First-principles data

## HgCd5S5Se (space group P31m), neutral cadmium vacancy defect (Vac_Cd) (next to 4 S), 36-atom cell, from the pure elements
PET-OMat-S (machine-learned potential) results
defect formation energy: 3.52 eV

## cobalt hafnium silicide (Co2HfSi2) (space group I4/mmm), (100) surface plane, 7.4 Å film
PBE results
remark: doubtful: it includes the strain energy of another functional's geometry
surface energy σ: 2.57 J m-2

## BaSrSnTiO6 (space group Pmm2)
PBE results
mean atomic volume: 13.6 Å3/atom

## Rh-Co compound RhCo (space group P63/mmc), (10-10) surface plane, 9.1 Å film
PBEsol results
total magnetic moment per atom: 1.17 μ_B/atom

## 3R-MoS2 (space group R3m), 2D sheet, 1 layer
rSCAN results
computed energy band gap: 1.74 eV

## FeNiAs4 (space group R-3m), Ge substituting for As (4-fold site), 1 in 16
PBE results
average DOS within approximately ±0.4 eV of the Fermi level: 0.569 states/eV per atom

## CdSnS3 (space group R3m), sheet, 1 layer
PET-OMat-S (machine-learned potential) results
remark: doubtful: it includes the strain energy of another functional's geometry
ΔE_f: -0.29 eV atom⁻¹

## Al-Cu compound AlCu (space group P-6m2), (11-20) surface plane, 5.6 Å film
LDA results
work function: 4.10 eV

## t-ZrO2, (100) surface plane, 9.0 Å film
PBE0@PBE results
ionization potential (IP): 6.66 eV

## europium oxide (EuO) (space group Fm-3m)
PBE results
mean atomic volume: 16.2 Å3/atom
lab value: volume 17.01 Å³/atom (diffraction)

## TiP-type HfP, (11-20) surface plane, 3.6 Å film
r²SCAN results
average nearest-neighbour interatomic distance: 2.519 Å
geometric slab thickness excluding atomic radii: 2.413 Å
minimum distance between any two atoms: 2.519 Å

## WTaTe2S2, 2D sheet
PBEsol results
average DOS within approximately ±0.4 eV of the Fermi level: 0.526 states/eV per atom
enthalpy of mixing from the two-dimensional end members TaWS4 and TaWTe4 of the same structure type: -8.420 meV/atom